NiPb$_4$ in Fmmm by r2SCAN -> volume 27.5 Å³/atom
ordered CuIn$_{0.5}$Ga$_{0.5}$O$_2$ in C2/m by r2SCAN -> shear modulus (Hill average) 50.42 GPa, Young's modulus (Hill average) 136.4 GPa, Poisson's ratio (Hill average) 0.353, longitudinal speed of sound in a polycrystal 5.925 km/s, transverse speed of sound in a polycrystal 2.827 km/s
RbCsAgAu$_3$P$_2$ in Cm by r2SCAN (remark: doubtful) -> mean electronic relative permittivity 7.810, long-wavelength refractive index (mean over directions) 2.795
Ti$_2$Sn in P6$_3$/mmc, 12 GPa by HSE06 (remark: without LO-TO splitting) -> highest zone-center phonon frequency 333 cm-1
Fe$_5$Rh in C2/m by PBEsol -> density of states within about 0.2 eV of the Fermi level 0.880 states/eV per atom, spin polarisation near the Fermi level 14.98 %, shear modulus (Hill average) 89.63 GPa, Young's modulus (Hill average) 232.6 GPa, largest spin moment on one atom 2.599 μB, Poisson's ratio (Hill average) 0.298
Hf$_2$Ru in P-3m1 by LDA (remark: doubtful: it includes the strain energy of another functional's geometry) -> formation energy -0.31 eV/atom
ordered Sr$_{0.5}$Ca$_{0.5}$Sn$_2$Se$_3$ in C2/m by PBEsol -> bulk modulus 52 GPa
TiRuSi in I4mm by RPA@r²SCAN -> formation energy -0.56 eV/atom
ordered Sc$_{0.4}$Ga$_{0.4}$Al$_{0.2}$N in R3m by MACE-MPA-0 (machine-learned potential) (remark: without LO-TO splitting) -> highest zone-center phonon frequency 642 cm-1
Nb2GaAl3 in R-3m, at 9 GPa by LDA -> computed band gap 0.00 eV
SrAgBi in P63mc, on the lattice of CaAgBi by WC (remark: without LO-TO splitting) -> highest zone-center phonon frequency 164 cm-1
PrNiC$_2$ in Amm2 by r2SCAN -> density of states within about 0.2 eV of the Fermi level 0.505 states/eV per atom, mean Fermi velocity 2.184 10⁵ m/s, spin polarisation near the Fermi level 33.69 %, largest spin moment on one atom 2.041 μB
ordered Ga$_{0.25}$Al$_{0.75}$As$_{0.75}$Sb$_{0.25}$ in Cm, -0.5% (100) biaxial strain by PBEsol (remark: without LO-TO splitting) -> highest zone-center phonon frequency 357 cm-1
Zr$_3$Al$_3$Si$_2$C$_4$ in P-3m1 by HSE06 (remark: without LO-TO splitting) -> highest zone-center phonon frequency 687 cm-1
Pb2HfZrO6 in R3 by PBEsol (remark: doubtful: the cell may not be fully relaxed) -> volume 16.5 Å³/atom
Ti$_3$Cu$_4$ in I4/mmm, -2% (001) biaxial strain by r²SCAN+D3(BJ)-ATM -> density of states within about 0.2 eV of the Fermi level 0.413 states/eV per atom, spin polarisation near the Fermi level -1.10 %, largest spin moment on one atom 0.421 μB; vs experiment: unstrained Ti3Cu4 (I4/mmm): ordered moment 0.17 μB (single crystal, for Ti, 5 K, single-crystal neutron diffraction)
ScIn3GaN5 in R3m by HSE06 -> computed band gap 1.41 eV
Lu$_3$YO$_6$ in P3m1 by PBEsol -> volume 12.7 Å³/atom
PbZn4Te2Se3 in Cm by PET-OMAD-S (machine-learned potential) -> volume 26.8 Å³/atom
ScInCO in P63mc by HSE06 -> computed band gap 1.74 eV
LaTlOSe2 in Aem2 by TM -> computed band gap 0.57 eV
Cs$_2$SCl$_6$ in Fm-3m by HSE06 -> computed smallest direct gap 3.233 eV
Ag$_3$SO$_4$F in P-43m by PBEsol -> formation energy -0.86 eV/atom
ordered Hf$_{0.75}$Ti$_{0.25}$RhAs in P-43m by SOGGA11 -> mean electron effective mass 0.32 m_e
AlB in R3m by LDA -> density of states within about 0.2 eV of the Fermi level 0.196 states/eV per atom, mean Fermi velocity 11.44 10⁵ m/s
GeTa$_3$C$_3$Sn in Amm2 by vdW-DF-cx (remark: doubtful: it includes the strain energy of another functional's geometry) -> formation energy 0.39 eV/atom
CaCu2SiS4 in I-42m by evGW0@r²SCAN (remark: doubtful: the k-mesh, or the interpolation on it, may be too coarse) -> computed smallest direct gap 2.913 eV
Ag$_5$Pt in Pmmm by PBEsol -> bulk modulus 141 GPa
VMnIrNi in Pmmm, uniaxial strain ∥ [100]: +2%, transverse dimensions constant by MACE-MPA-0 (machine-learned potential) (remark: without LO-TO splitting) -> highest zone-center phonon frequency 245 cm-1
ordered Mg$_{0.2}$Cd$_{0.8}$Se in I-4m2 by MGGAC -> mean electron effective mass 0.18 m_e
ordered In$_{0.5}$Ga$_{0.5}$P in R3m by GFN1-xTB (tight binding) -> volume 24.1 Å³/atom
body-centered cubic Na, -2.25% (111) biaxial strain by PBEsol -> resistivity from phonons at 300 K (in the basal plane) 3.206 μΩ cm, resistivity from phonons at 300 K (along c) 3.492 μΩ cm, electron-phonon coupling constant λ 0.183, electrons' mean free path at 300 K 41.52 nm; vs experiment: unstrained Na (Im-3m): electron–phonon coupling constant 0.16 (empirical, from tunnelling, Tc and specific heat); unstrained Na (bcc, Im-3m): resistivity 4.6 μΩ cm (293 K), resistivity 4.77 μΩ cm (293 K)